GGA-PBE predicts that CaPd2Si2 [I4/mmm] (on the lattice of YPd2Si2) has a ρ × λ parallel to the c axis of 11.80 10⁻¹⁶ Ω m². DFT-LDA gives rhombohedral PbBi₂SnO₆ [R3] a ΔE_f of -1.58 eV per atom. GW (G0W0 from PBE) predicts that rhombohedral scandium aluminate [R3c] (at 7.5 GPa) has a calculated VBM–CBM gap of 7.41 eV. GGA-PBEsol gives CsPbCl3 [R3m] (-0.5% biaxial strain in the (0001) plane) a length of lattice vector a of 7.898 Å, a cell length c of 9.801 Å, a volumetric mass density of 4.201 g/cm³, a mean nearest-neighbour distance of 3.022 Å, a minimum first-shell coordination distance d_min of Cs of 3.896 Å and a maximum distance from Cs to its first-shell neighbors of 4.072 Å. In the lab, unstrained CsPbCl3 (cubic perovskite, Pm-3m) shows a density of 4.168 g/cm³ (323 K, X-ray). HSE gives cubic strontium titanate [Pm-3m] (ε_[001] = +1%, uniaxial) a calculated minimum direct band gap of 3.621 eV. In the lab, unstrained SrTiO3 (cubic perovskite, Pm-3m) shows a smallest direct gap of 3.77 eV (single crystal, 300 K, spectroscopic ellipsometry). GGA-PBE predicts that AuSb2 [Pa-3] has an atomic volume of 26.0 Å3/atom. Measurements on it find a volume of 24.60 Å³/atom (diffraction). GGA-PBEsol gives orthorhombic CoAgSi₂ [Pmc2₁] a maximum distance from Co to its first-shell neighbors of 2.394 Å. r²SCAN gives hexagonal Rb₅CuSe₃ [P-62m] ((11-20) plane strained biaxially by +3%) a lowest zone-center optical phonon frequency (negative if imaginary) of 20.95 cm⁻¹.